We ran PBE+SOC on a sheet of SnGe3Se4 (-1.6% biaxial strain in its plane) (remark: doubtful) and found that its CBM depth below vacuum is 3.4 eV. When Ni2AlAs (Pmc21) (+3% biaxial strain in the (100) plane) is calculated with PW91, the atomic volume is 14 Å³/atom. We ran PBEsol on Ba2HfZrAs4 (P4mm) and found that its theoretical density is 5.871 g cm⁻³, its nearest-neighbor distance averaged over all atoms is 2.694 angstrom, its lattice parameter along the a axis is 5.010 angstrom, its lattice parameter c is 9.512 angstrom and its mean distance between the As site and its first-shell neighbors is 2.599 angstrom. We ran HSEsol on SiGe (Pmm2) and found that its computed energy gap is 1.0 eV. As measured, Si0.5Ge0.5 (alloy, amorphous) has an optical gap of 1.43 eV (film, hydrogenated a-Si,Ge:H, about 50 at.% Ge, magnetron sputtered, Tauc plot). When a free-standing 2D crystal of InTe (indium monotelluride) is calculated with LDA, the ionization potential (IP) is 5.6 eV. We ran LDA on a free-standing 2D crystal of ZrSSe and found that its lowest ω_opt(Γ) (< 0 if imaginary) is 117.4 cm⁻¹. When HMnO2 (Pnma) (initial structure Pmc2_1) is calculated with PBE+U (remark: not the ground state), the maximum local spin moment is 3.845 Bohr magnetons. We ran PBEsol on NiAs-type titanium monotelluride (P6_3/mmc) (remark: doubtful) and found that its mean magnitude of the group velocity on the Fermi surface is 2.082 10⁵ m/s. We ran PET-OMat-S (machine-learned potential) on TaCo2Ni (Pmm2) and found that its lowest ω_opt(Γ) (< 0 if imaginary) is 105.4 cm⁻¹. We ran rev-vdW-DF2 on WSbI (P-6m2) and found that its ΔEf is 0.5 eV/atom. When ZnFeAlO4 (Imma) is calculated with PBE+U, the atomic volume is 10 Å³/atom. When Ge2SSe (P4/mmm) is calculated with r²SCAN, the C44 is 35.76 GPa, the Hill-averaged Poisson ratio is 0.187, the polycrystalline longitudinal elastic wave velocity vl is 5.123 km s⁻¹, the transverse acoustic velocity vT in polycrystalline form is 3.178 km s⁻¹ and the Debye temperature from elastic constants is 378.2 K. When perovskite-type rubidium niobate (Amm2) is calculated with GW (G0W0@PBE), the computed smallest direct gap is 4.362 eV. When Te3MoO12 (R-3) ((0001)-plane biaxial strain: -0.5%) is calculated with optB88-vdW, the atomic volume is 13 Å³/atom. We ran SevenNet-l3i5 (machine-learned potential) on titania(B) and found that its ΔEf is -3.1 eV/atom. As measured, TiO2 (TiO2 type) has a formation enthalpy of -945 kJ/mol. When WMo (R-3m) is calculated with PBE, the theoretical density is 14.19 g cm⁻³, the nearest-neighbor distance averaged over all atoms is 2.725 angstrom, the lattice parameter along the a axis is 2.997 angstrom, the lattice parameter c is 12.63 angstrom and the minimum W–neighbor distance d_min is 2.725 angstrom. We ran PBEsol on WMoN2 (P6_3/mmc) ((0001)-plane biaxial strain: +1.6%) and found that its atomic volume is 10 Å³/atom. We ran PBE on PtNi3In4 (R3) and found that its theoretical density is 10.23 g cm⁻³, its nearest-neighbor distance averaged over all atoms is 2.666 angstrom, its lattice parameter along the a axis is 7.376 angstrom, its lattice parameter c is 8.579 angstrom and its ⟨d⟩ from the In site to its 13 NNs is 2.955 angstrom. When TiF2Cl2 (Cmmm) (-1% biaxial strain in the (010) plane) is calculated with r²SCAN+D3(BJ), the energy difference ΔE with respect to the unstrained lattice is 2.984 meV/atom and the mean in-plane stress (negative in compression) is -1.860 GPa. We ran PBE+D3(BJ) on NbTaS2Se2 (P3m1) (under biaxial strain of +3% in the (0001) plane, other dimensions fixed) and found that its nearest-neighbor distance averaged over all atoms is 2.530 angstrom, its smallest first-neighbour distance of sulfur is 2.476 angstrom and its longest S bond length in the first coordination shell is 2.484 angstrom. When MoCuCo2 (P4/mmm) (on the lattice of TaCuCo2) is calculated with PBEsol, the net magnetization is 0.0 Bohr magnetons per atom. When NaLi2F3 (I4/mmm) (uniaxially strained by -2% along [001]) is calculated with SevenNet-l3i5 (machine-learned potential), the atomic volume is 10 Å³/atom. When Ti6GaPb (P-6m2) (at 8 gigapascals) is calculated with PBE, the computed energy gap is 0.0 eV. We ran SevenNet-0 (machine-learned potential) on alpha-germanium monotelluride and found that its atomic volume is 28 Å³/atom. In experiments on GeTe (Fm-3m), the volume is 27.27 Å³/atom (diffraction). When CaZrPd6Si4 (P6/mmm) is calculated with PBE, the ΔEf is -0.6 eV/atom. We ran PBE on Hf2NbO6 (P-3m1) (+3% biaxial strain in the (0001) plane) (remark: doubtful: the average over energy may be far from the value at the Fermi level itself, and can even change the other way) and found that its electronic density of states near the Fermi level (within about 0.2 eV) is 0.726 states/eV per atom. When MgHgSeTe (Pmm2) is calculated with LDA, the directionally averaged hole effective mass (harmonic mean) is 0.126 m₀. When Mn2GaAl (Pmmm) is calculated with PBEsol, the DOS at the Fermi level is 0.521 states/eV per atom, the mean magnitude of the group velocity on the Fermi surface is 4.172 10⁵ m/s, the spin polarization near the Fermi level is -36.50 % and the maximum local spin moment is 2.444 Bohr magnetons. We ran PBE on AgAlSeS (I2_12_12_1) (under biaxial strain of -3% in the (001) plane, other dimensions fixed) and found that its computed energy gap is 1.7 eV. When CoNiSi2 (Pmn2_1) is calculated with PBE, the atomic volume is 12 Å³/atom. We ran PET-OMat-S (machine-learned potential) on LiNiAl2 (Fm-3m) and found that its atomic volume is 13 Å³/atom. When CuPt-ordered InGaAs2 ((0001)-plane biaxial strain: +0.5%) is calculated with PBE, the atomic volume is 27 Å³/atom.